Computed values

BaZrO<sub>2</sub>Cl<sub>2</sub> in P4mm, no. 99 / DFT (PBEsol) / V/N 18.7 A^3/atom
Ga2AlSb3 in Cm, Cm order / DFT (r2SCAN) / V/N 29.1 A^3/atom
LaSc<sub>3</sub>N<sub>4</sub> in Cmmm, no. 65 / DFT (PBE) / V/N 13.3 A^3/atom
Al7As4Sb3 in R3m, +1% biaxial strain in the (0001) plane / PET-OMAD-S (machine-learned potential) / V/N 25.8 A^3/atom
Cd4HgTe5 in I-4, +2% biaxial strain in the (001) plane / r2SCAN+rVV10 / V/N 35.0 A^3/atom
PbSn<sub>4</sub>Se<sub>5</sub> in I4/mmm, no. 139 / PET-MAD-S 1.6 (machine-learned potential) / V/N 27.9 A^3/atom
hexagonal La2O3 in P-3m1, -1% biaxial strain in the (0001) plane / PET-MAD-S 1.6 (machine-learned potential) / V/N 16.2 A^3/atom; vs measured: unstrained La2O3 (Ia-3): volume 18.62 Å³/atom (diffraction)
CsCl-type RuTi / DFT (PBE) / V/N 14.6 A^3/atom; vs measured: volume 14.42 Å³/atom (diffraction)